Simulation summary

DFT (r2SCAN) run on BaCu4As2 (Cmmm, No. 65), (100) in-plane biaxial strain of -1.2% (remark: without LO-TO splitting) finished: maximum zone-center phonon frequency (no LO-TO splitting) = 257 cm^-1
rev-vdW-DF2 run on lead diselenide (Pa-3, No. 205) finished: volume per atom = 32 A^3/atom
DFT (r2SCAN) run on NbMo2C (Cmcm, No. 63), constrained to the NbV2C lattice (remark: without LO-TO splitting) finished: maximum zone-center phonon frequency (no LO-TO splitting) = 629 cm^-1
DFT (r2SCAN) run on γ-tellurium(IV) oxide, under +1.5% shear between [010] and [001] finished: mean NN distance = 1.875 Å, minimum first-shell coordination distance d_min of O = 1.857 Å, longest O–X distance (X = first-shell neighbor) = 2.079 Å
MGGAC run on FrAgF5 (C2/m, No. 12) finished: calculated band gap = 0.0 eV
hybrid DFT (HSE06) run on BaZnGa (C2/m) (remark: doubtful: it relaxed to a cell whose proportions differ from the given one's by over 8%) finished: calculated band gap = 0.0 eV
HISS run on Na3Li3H4At2 (C222, No. 21) (remark: doubtful: it includes the strain energy of another functional's geometry) finished: enthalpy of mixing ΔH_mix from the I4/mmm end members Na3H2At and Li3H2At = 1.034 meV per atom
DFT (PBEsol) run on RbK3Na2As2 (P3m1, No. 156) finished: bulk modulus = 16 GPa
DFT (PBEsol) run on TiZrCN (R3m, No. 160) finished: volume per atom = 11 A^3/atom
PET-OMAD-S (machine-learned potential) run on NbTi2C2 (R-3m, No. 166) finished: volume per atom = 12 A^3/atom
hybrid DFT (HSE06) run on B4PAsSb2 (Pmm2, No. 25), P = 3 GPa finished: calculated band gap = 0.9 eV
DFT (r2SCAN) run on MgWF6 (Fm-3m, No. 225) (remark: without LO-TO splitting) finished: maximum zone-center phonon frequency (no LO-TO splitting) = 695 cm^-1
DFT (r2SCAN) run on MgZnS2 (I-42d, No. 122), uniaxial [110] strain of +3%, laterally clamped finished: E(ε) − E(0) = 6.340 meV per atom, longitudinal stress in uniaxial tension (+) or compression (−) = 3.150 GPa
DFT (PBEsol) run on K2AgNbO4 (I-4) (remark: doubtful) finished: hole effective mass (harmonic mean over directions) = 5.710 m_e
DFT (PBEsol) run on VMoSi2C4 (P3m1, No. 156), P = 4 GPa finished: volume per atom = 11 A^3/atom
HISS run on full-Heusler MnNi2Al (remark: doubtful; without LO-TO splitting) finished: maximum zone-center phonon frequency (no LO-TO splitting) = 309 cm^-1
DFT (PBEsol) run on YPd (Cmcm, No. 63), uniaxially strained by -1.2% along [010] finished: calculated band gap = 0.0 eV
DFT (PBEsol) run on akimotoite (MgSiO3) (R-3), +1.5% uniaxial strain along [1-100] (remark: without LO-TO splitting) finished: maximum zone-center phonon frequency (no LO-TO splitting) = 773 cm^-1 [measured: unstrained MgSiO3 (R-3): highest zone-centre phonon = 802 cm⁻¹ (powder, 293 K, Raman spectroscopy)]
HSEsol run on MgHgO2 (R-3m, No. 166) finished: calculated minimum direct band gap = 3.601 eV, hole effective mass (harmonic mean over directions) = 1.260 m_e
PET-OMAD-S (machine-learned potential) run on Ta3W5 (I-4m2, No. 119) finished: heat of formation = -0.1 eV per atom
DFT (PBEsol) run on Cs2NaLiSe2 (P-4m2, No. 115) finished: direction-averaged optical dielectric constant = 4.367, long-wavelength refractive index n_∞ averaged over polarisation directions = 2.090, birefringence (n_e − n_o) = -0.035
DFT (PBEsol) run on half-Heusler LiMgP finished: lattice thermal conductivity (κ_xx + κ_yy + κ_zz)/3 at 300 K = 11.17 W/(m·K), lattice thermal conductivity (κ_xx + κ_yy + κ_zz)/3 at 300 K with one isotope per element = 11.54 W/(m·K)
SCAN+rVV10 run on Ga2AsSb (I-42d, No. 122) finished: volume per atom = 25 A^3/atom
DFT (r2SCAN) run on TiSnTe (P4/nmm, No. 129) finished: ρ = 7.246 g/cm3, mean NN distance = 2.930 Å, lattice parameter along the a axis = 4.015 Å, c-axis lattice parameter = 8.365 Å, average of the 9 shortest interatomic distances from the Ti site = 2.991 Å
r2SCAN+SOC run on ReRh2 (Cmcm, No. 63) finished: volume per atom = 14 A^3/atom
r2SCAN0+SOC run on Ag2ZnGeS2Te2 (Fmm2, No. 42) finished: volume per atom = 26 A^3/atom
hybrid DFT (HSE06) run on Rh2CuAl3 (P-3m1, No. 164) finished: density of states within about 0.2 eV of the Fermi energy = 0.387 states/eV per atom
DFT (r2SCAN) run on Ga6N2P2SbAs (P1), on the lattice of Al6N2P2SbAs finished: lowest zone-center optical phonon frequency (negative if imaginary) = 73.50 cm^-1
DFT (r2SCAN) run on magnesium monosulfide (R3m, No. 160) finished: ρ = 2.063 g/cm3, mean NN distance = 2.450 Å, lattice parameter along the a axis = 4.019 Å, c-axis lattice parameter = 29.20 Å, average of the 4 shortest interatomic distances from the Mg site = 2.452 Å [measured: MgS (NaCl type, Fm-3m): density = 2.66 g/cm³]
hybrid DFT (HSE06) run on ScInW2N6 (Pm), -1% biaxial strain in the (100) plane finished: longest In–X distance (X = first-shell neighbor) = 2.465 Å, out-of-plane strain normal to (100) = 1.170 %
PET-OMAD-S (machine-learned potential) run on TaZr2W2Mo (Amm2, No. 38) finished: lowest zone-center optical phonon frequency (negative if imaginary) = 94.29 cm^-1
PET-OMat-S (machine-learned potential) run on Hf2SnGeO8 (Cmm2, No. 35) finished: volume per atom = 12 A^3/atom